1. PtTaHfSe₆ (space group Cm, #8), 2D form, 2 monolayers: PBE+D3(BJ) (remark: doubtful) electron work function 4.6 eV
2. HfVTe4 (space group P2/m), sheet, 2 layers: PBE+D3(BJ) electron work function 4.8 eV
3. gold, (111)-cut slab, about 12 Å thick, with iron in place of the outermost gold: AM05 electron work function 4.4 eV
4. marcasite-type ruthenium diantimonide(100) surface (space group Pnnm, #58), slab thickness = 6.0 Å: PBE electron work function 4.5 eV
5. Ti3N2 (space group R-3c), (0001) surface, 7.2 Å film: r²SCAN electron work function 4.7 eV
6. SnFe₃, (0001)-cut slab, about 8 Å thick, with rhenium in place of the outermost tin: r²SCAN (remark: doubtful) electron work function 4.8 eV
7. tungsten disulfide, As dopant on a S site in a sheet, 7.14% As doping: r²SCAN electron work function 6.0 eV
8. WC-type molybdenum mononitride(11-20) surface, slab thickness = 4.3 Å: PW91 electron work function 4.2 eV [experiment: MoN (phase not stated): work function 5.33 eV (capacitor top electrode material)]
9. hafnium ditelluride (space group P-3m1, #164), 2D form, 3 monolayers: LDA electron work function 5.0 eV
10. half-Heusler SnInLi(110) surface, slab thickness = 9.4 Å: PBEsol electron work function 3.7 eV
11. WReS4 (space group Cm), sheet, 1 layer: optB88-vdW electron work function 4.5 eV
12. hcp Al (space group P63/mmc), (10-10) surface, 4.9 Å film: WC electron work function 4.2 eV [experiment: Al (fcc, Fm-3m): work function 4.08 eV]
13. NiRu₃(110) surface (space group Pmmm, #47), slab thickness = 4.3 Å: PBEsol electron work function 5.2 eV
14. graphite (carbon) (space group P6₃/mmc, #194), 2D form, 1L: HSE06 (remark: doubtful) electron work function 4.3 eV [experiment: C (bilayer graphene on H-terminated SiC, P63/mmc): work function 4.92 eV (few layers, 2 layers, frequency-modulated Kelvin probe force microscopy)]
15. WRuN (space group P4/nmm), (100) surface, 5.6 Å film: PBEsol electron work function 5.0 eV
16. WTaN₂(11-20) surface (space group P3m1, #156), slab thickness = 7.7 Å: PBEsol electron work function 3.6 eV